| crystal | symmetry | system | functional | result | experiment |
|---|---|---|---|---|---|
| NiPd3Si8 | No. 221 | - | DFT-PBEsol | bulk modulus B0 146 GPa | - |
| ScNiAs | No. 216 | - | DFT (LDA) | hole effective mass (harmonic mean over directions) 0.322 m_e; VRH shear modulus G 80.51 GPa; E_VRH 202.8 GPa; second-order elastic constant C11 241.6 GPa; second-order elastic constant C12 89.97 GPa | - |
| InGaScP3 | P63mc | - | PET-MAD-S 1.6 (machine-learned potential) | second-order elastic constant C44 7.59 GPa; Poisson's ratio νH in the Hill approximation 0.380; polycrystalline longitudinal sound velocity 5.041 km/s; aggregate shear-wave velocity VS 2.221 km/s; ΘD (elastic) 258.5 K | - |
| ordered Sr0.5Ca0.5O | No. 123 | - | WC | computed Eg^dir 3.259 eV | - |
| ordered CsNaMg0.5Zn0.5O2 | No. 5 | - | DFT-PBEsol | aggregate shear-wave velocity VS 2.106 km/s; ΘD (elastic) 276.3 K | - |
| Hf2SnSe4Te2 | No. 156 | - | MGGAC | electronic density of states near the Fermi level (within about 0.2 eV) 0.114 states/eV per atom | - |
| CuCrSe2 | R3m | - | r2SCAN+rVV10 | mean atomic volume 18.8 A^3/atom | volume = 18.89 Å³/atom (diffraction) |
| Cs3AuI2 | No. 139 | - | DFT (r2SCAN) | computed Eg^dir 3.201 eV | - |
| NbMo2 | No. 63 | - | DFT-PBEsol | formation enthalpy -0.11 eV atom⁻¹ | - |
| Hg3Zn3SeTe5 | P3m1 | - | DFT-PBEsol | formation enthalpy -0.25 eV atom⁻¹ | - |
| Mg2ScTaO6 | No. 146 | +1.5% biaxial strain in the (0001) plane, other dimensions held | HSEsol | computed Eg^dir 6.086 eV | - |
| AgInI4 | No. 82 | at 3 GPa | HISS+SOC | computed bandgap energy 2.66 eV | - |